full-Heusler LiPd<sub>2</sub>Ge / rev-vdW-DF2 / longitudinal sound velocity: 4.38 km/s / transverse acoustic velocity: 1.85 km/s / Debye temperature (Θ<sub>D</sub>): 240 K [observed: Debye temperature = 244 K (from the heat capacity's T³ term, on a polycrystal)]
bcc Ba / AM05 / longitudinal sound velocity: 2.10 km/s / transverse acoustic velocity: 1.25 km/s / Debye temperature (Θ<sub>D</sub>): 99.4 K [observed: longitudinal speed of sound = 2080 m/s (295 K), transverse speed of sound = 1160 m/s (295 K), Debye temperature = 110.5 K]